DFT results

1. Hf2ZrCN2 (space group I4/mmm, #139): r²SCAN calculated band gap 0.0 eV
2. CdI2-type HfS2, biaxial ε∥ = +3%, (0001) plane: GW (G0W0 from LDA) calculated band gap 2.0 eV [experiment: unstrained HfS2 (1T octahedral layered, P-3m1): band gap 1.96 eV]